Calculated properties

We ran rVV10 on Pt2S2SeTe in P3m1, #156 (remark: doubtful) and found that its density of states within about 0.4 eV of the Fermi level is 0.621 states/eV per atom. When PdCo in R-3m, #166 is calculated with revPBE (remark: not the ground state), the density of states within about 0.4 eV of the Fermi level is 1.606 states/eV per atom and the largest spin moment on one atom is 1.984 μB. Measurements on PdCo (alloy, Fm-3m) find an ordered moment of 2 μB (for Co, neutron diffuse scattering). We ran PBE on CaCd2 in P6/mmm, #191 and found that its density of states within about 0.4 eV of the Fermi level is 0.591 states/eV per atom. We ran r2SCAN on Mn3IrO in P-4m2, #115 and found that its density of states within about 0.4 eV of the Fermi level is 0.426 states/eV per atom, its spin polarisation near the Fermi level is -12.87 % and its largest spin moment on one atom is 4.020 μB. We ran r2SCAN on V5B2Si in I4/mcm (-2% uniaxial strain along [001]) and found that its density of states within about 0.4 eV of the Fermi level is 0.434 states/eV per atom, its energy relative to the unstrained cell is 5.809 meV/atom and its uniaxial stress, positive in tension is -8.312 GPa. When ZnGa4 in Ccce, #68 (in the AuGa4 lattice) is calculated with PBEsol, the density of states within about 0.4 eV of the Fermi level is 0.380 states/eV per atom. When Mn5Si3-type Y5Si3 (-1% strain applied along the [0001] axis) is calculated with LDA, the density of states within about 0.4 eV of the Fermi level is 0.686 states/eV per atom. When TaTiO4 in P-421m, #113 is calculated with PBEsol (remark: doubtful), the density of states within about 0.4 eV of the Fermi level is 0.468 states/eV per atom and the spin polarisation near the Fermi level is 47.00 %. When spinel MgTi2O4 (10 GPa) is calculated with PBEsol, the density of states within about 0.4 eV of the Fermi level is 0.530 states/eV per atom. We ran PBEsol on TiTa7Al2C6 in P3m1, #156 and found that its density of states within about 0.4 eV of the Fermi level is 0.248 states/eV per atom. When Al2B4N5P in Cm (at 1 GPa) is calculated with LDA, the density of states within about 0.4 eV of the Fermi level is 0.088 states/eV per atom. We ran PBE on CdCu5O6 in P3m1, #156 and found that its density of states within about 0.4 eV of the Fermi level is 0.981 states/eV per atom, its spin polarisation near the Fermi level is -15.70 % and its largest spin moment on one atom is 0.371 μB. We ran PBE+D3(BJ) on VW2PtS8 in P3m1 (at 1 GPa) and found that its density of states within about 0.4 eV of the Fermi level is 0.364 states/eV per atom, its spin polarisation near the Fermi level is -4.58 % and its largest spin moment on one atom is 0.189 μB. We ran PBEsol on Sn2C in P3m1, #156 and found that its density of states within about 0.4 eV of the Fermi level is 0.264 states/eV per atom. We ran PBEsol on Sn5Ge5Si2 in Cm (+5.4% shear strain between [100] and [010]) and found that its density of states within about 0.4 eV of the Fermi level is 0.123 states/eV per atom, its energy relative to the unstrained cell is 9.280 meV/atom and its shear stress is 2.058 GPa. We ran PBEsol on TaNbC2 in Imm2, #44 and found that its density of states within about 0.4 eV of the Fermi level is 0.739 states/eV per atom and its energy relative to the P-6m2 order is -0.372 meV/atom.